Computed values

| Compound | Space group | Case | Functional | Volume [Å³ per atom] | observed |
|---|---|---|---|---|---|
| Ti3VO8 | C2/m | - | MACE-MPA-0 (machine-learned potential) | 11 | - |
| InGa3AlN5 | Cm | - | DFT (PBE) | 12 | - |
| In$_{8}$SeS$_{7}$ | #156 | at 0.5 GPa | PET-OMat-S+D3(BJ) (machine-learned potential) | 26 | - |
| cubic perovskite YAlO$_{3}$ | - | at 15 GPa | DFT (r2SCAN) | 9 | YAlO3 (P63/mmc) at ambient pressure: volume 12.34 Å³/atom (diffraction) |